DFT-PBEsol gives PbZn4S5 [I-4m2] (remark: doubtful: it includes the strain energy of another functional's geometry) an energy of formation of -0.66 eV/atom.

DFT-PBEsol gives TiGeC₂ [P6₃mc, no. 186] an energy of formation of 0.20 eV/atom.

PET-OMat-S (machine-learned potential) predicts that Ir₂NiSi₆ [P3̄m1, no. 164] has an energy of formation of -0.44 eV/atom.

DFT-PBEsol predicts that Sr₂ZrPbO₆ [Pmm2, no. 25] has an energy of formation of -2.53 eV/atom.

DFT-PBEsol predicts that KLaHfScO6 [F-43m] has an energy of formation of -3.01 eV/atom.

DFT-PBEsol predicts that Ca₂TiSnO₆ [P4/mmm, no. 123] has an energy of formation of -2.69 eV/atom.

DFT (r2SCAN) predicts that Rb₂Cu₂SeTe [P4mm, no. 99] has an energy of formation of -0.64 eV/atom.

DFT-PBEsol gives CdZnO₂ [P3m1, no. 156] an energy of formation of -1.21 eV/atom.

MS2 gives V₁₀Ge₃Si₃ [P6̄2m, no. 189] (remark: doubtful: it includes the strain energy of another functional's geometry) an energy of formation of -0.45 eV/atom.

PET-MAD-S 1.6 (machine-learned potential) predicts that Ge4C [I-4m2] has an energy of formation of 0.41 eV/atom.

PBE+D3(BJ) gives SnCuO₂ [P4mm, no. 99] an energy of formation of -0.79 eV/atom.

optB88-vdW predicts that MgNb₂O₆ [Cmmm, no. 65] (remark: doubtful: it includes the strain energy of another functional's geometry) has an energy of formation of -3.01 eV/atom. Experimentally, MgNb2O6 (Pbcn) has a formation enthalpy of -2576 kJ/mol (powder, DSC heat of reaction of MgO with Nb2O5).

DFT (r2SCAN) gives LiPbP [P4₂/mmc, no. 131] an energy of formation of -0.20 eV/atom.

DFT (LDA) gives Ru₂CO [P6̄m2, no. 187] (remark: doubtful: it includes the strain energy of another functional's geometry) an energy of formation of 0.07 eV/atom.

r²SCAN+D3(BJ)-ATM predicts that HfSi3O8 [C222] (remark: doubtful: it includes the strain energy of another functional's geometry) has an energy of formation of -2.93 eV/atom.

DFT-PBE predicts that Pb₂HgSe₃ [P3̄m1, no. 164] has an energy of formation of -0.16 eV/atom.

DFT (LDA) gives Ni₃Fe [Fm3̄m, no. 225] (remark: doubtful: it includes the strain energy of another functional's geometry) an energy of formation of 0.10 eV/atom.

DFT (r2SCAN) predicts that ZrGeO₄ [P4̄2₁m, no. 113] (remark: doubtful: it includes the strain energy of another functional's geometry) has an energy of formation of -2.70 eV/atom.

PET-OMat-S (machine-learned potential) gives IrCu [P4/mmm, no. 123] an energy of formation of 0.27 eV/atom.

PET-MAD-S 1.6 (machine-learned potential) gives CaSrBi [Imm2, no. 44] an energy of formation of -0.92 eV/atom.

DFT-PBEsol gives Pd₄B₃ [C2/c, no. 15] an energy of formation of -0.11 eV/atom.

LAK gives HfZrN₂ [P4/mmm, no. 123] an energy of formation of -1.81 eV/atom.

DFT-PBEsol predicts that Ba₃HfZr₂O₉ [Cmmm, no. 65] has an energy of formation of -3.43 eV/atom.

PBE+U gives Gd₅Cu₂Hg [I4/mcm, no. 140] an energy of formation of -0.20 eV/atom.

PBE+D3(BJ) predicts that AuTlCl₄ [C2/m, no. 12] has an energy of formation of -0.49 eV/atom.

revTPSS gives WPtS2Se2 [C2/m] (remark: doubtful: it includes the strain energy of another functional's geometry) an energy of formation of -0.19 eV/atom.

DFT-PBEsol gives LaAlO3 [I4/mcm] an energy of formation of -3.42 eV/atom. Experiment gives LaAlO3 (perovskite, R-3c) a formation enthalpy of -1801.6 kJ/mol (298 K).

optB86b-vdW predicts that MnFeNi₆ [P4/mmm, no. 123] (remark: doubtful: it includes the strain energy of another functional's geometry) has an energy of formation of -0.09 eV/atom.

PBE+D3(BJ) predicts that GeSSe [P3m1, no. 156] has an energy of formation of -0.23 eV/atom.

WC gives AlTaO₄ [Cmmm, no. 65] an energy of formation of -2.93 eV/atom.

MACE-MPA-0 (machine-learned potential) gives NbFeCo₃Cu₃ [P4̄m2, no. 115] an energy of formation of 0.07 eV/atom.

DFT-PBE gives rock-salt TiN [Fm-3m] an energy of formation of -1.75 eV/atom. As measured, TiN (Fm-3m) has a formation enthalpy of -338 kJ/mol, or -1.75 eV/atom (cubic, 298 K).